DFT results

PtCr2Se2Te4 (P3m1, no. 156), +1.5% biaxial strain in the (0001) plane
functional: rev-vdW-DF2
cell volume per atom: 24.1 Å³ per atom

CrTaC2 (R-3m), no spin
functional: r2SCAN
cell volume per atom: 9.8 Å³ per atom

MoSSe (P3m1)
functional: GFN1-xTB (tight binding)
remark: doubtful: it relaxed to a cell whose proportions differ from the given one's by over 8%
cell volume per atom: 19.0 Å³ per atom

MgSr4Li (I422, no. 97), +1.5% biaxial strain in the (100) plane
functional: MACE-MPA-0 (machine-learned potential)
cell volume per atom: 43.9 Å³ per atom

MgZn2O3 (P63mc), +2.4% uniaxial strain along [1-100]
functional: PET-OMAD-S (machine-learned potential)
cell volume per atom: 11.9 Å³ per atom

GaBePt2 (Fm-3m, no. 225)
functional: PBEsol
cell volume per atom: 13.1 Å³ per atom

NiTlO3 (R3c, no. 161)
functional: r2SCAN
remark: doubtful
cell volume per atom: 10.7 Å³ per atom
experiment: NiTlO3 (P21/c): volume 10.66 Å³/atom (diffraction)

Al3CuTi2 (Cm, no. 8), +0.75% biaxial strain in the (010) plane
functional: PBE
cell volume per atom: 15.5 Å³ per atom

cubic ZrN, -1.6% uniaxial strain along [110]
functional: PBEsol
cell volume per atom: 11.7 Å³ per atom
experiment: unstrained ZrN (Fm-3m): volume 11.99 Å³/atom (diffraction)

SiO2 (C2, no. 5)
functional: BKS (force field)
cell volume per atom: 17.6 Å³ per atom
experiment: SiO2 (P3221): volume 12.56 Å³/atom (298 K, diffraction)

GeZrO3 (I4/m, no. 87), at 0.5 GPa
functional: rev-vdW-DF2
cell volume per atom: 15.6 Å³ per atom

Al3Zr3C5 (P63/mmc, no. 194), at 6 GPa
functional: PET-OMat-S (machine-learned potential)
cell volume per atom: 11.9 Å³ per atom

In (R-3m)
functional: PBE
cell volume per atom: 28.1 Å³ per atom
experiment: In (I4/mmm): volume 26.14 Å³/atom (diffraction)

Zn5SSe2Te2 (Imm2, no. 44)
functional: Stillinger-Weber (force field)
cell volume per atom: 24.5 Å³ per atom

InSc2N3 (C2/m, no. 12)
functional: PET-MAD-S 1.6 (machine-learned potential)
cell volume per atom: 11.8 Å³ per atom

Cu2H2OS (Pm, no. 6)
functional: PBE
cell volume per atom: 11.9 Å³ per atom

cubic perovskite AlYO3 (Pm-3m, no. 221)
functional: PBE+U
cell volume per atom: 10.2 Å³ per atom
experiment: AlYO3 (P63/mmc): volume 12.34 Å³/atom (diffraction)

AlBiScLaO6 (R3, no. 146)
functional: PET-OMAD-S (machine-learned potential)
cell volume per atom: 13.0 Å³ per atom

SiGe (P3m1), at 3 GPa
functional: AM05
cell volume per atom: 20.8 Å³ per atom

ordered Sc0.5In0.5N (R3m, no. 160)
functional: r2SCAN
cell volume per atom: 15.1 Å³ per atom

Ni2RuCoGe4 (Pm, no. 6), +1.2% uniaxial strain along [010]
functional: PBEsol
cell volume per atom: 13.4 Å³ per atom

Ni3CoSi8 (Cmmm, no. 65), +0.5% biaxial strain in the (001) plane
functional: PBEsol
cell volume per atom: 12.9 Å³ per atom

In2HgTe4 (Ama2, no. 40)
functional: LDA
cell volume per atom: 33.9 Å³ per atom
experiment: In2HgTe4 (I-4): volume 33.81 Å³/atom (diffraction)

SbAlN2 (Pmc21)
functional: PBEsol
cell volume per atom: 16.1 Å³ per atom

ordered Al0.25In0.75As (P-43m, no. 215)
functional: PBEsol
cell volume per atom: 26.7 Å³ per atom

In3Ag3Ni4 (P2/m, no. 10), +1.5% biaxial strain in the (100) plane
functional: PBE
cell volume per atom: 17.7 Å³ per atom

Si2CO6 (C2, no. 5), -1.5% biaxial strain in the (001) plane
functional: LDA
cell volume per atom: 9.8 Å³ per atom

ordered Cd0.5Zn0.5Te (I-42d, no. 122)
functional: PBE
cell volume per atom: 33.2 Å³ per atom

CaSO4 (F-43m, no. 216), at 2 GPa
functional: PBEsol
cell volume per atom: 24.3 Å³ per atom
experiment: CaSO4 (Cmcm) at ambient pressure: volume 12.73 Å³/atom (diffraction)

Na3AlCSe (Ima2), +2% biaxial strain in the (001) plane
functional: MACE-MPA-0 (machine-learned potential)
cell volume per atom: 20.8 Å³ per atom

ordered MoS0.5Se1.5 (P3m1, no. 156)
functional: PBE+D3(BJ)
cell volume per atom: 19.0 Å³ per atom

RhRu9 (P-6m2, no. 187)
functional: PET-OMat-S (machine-learned potential)
cell volume per atom: 13.8 Å³ per atom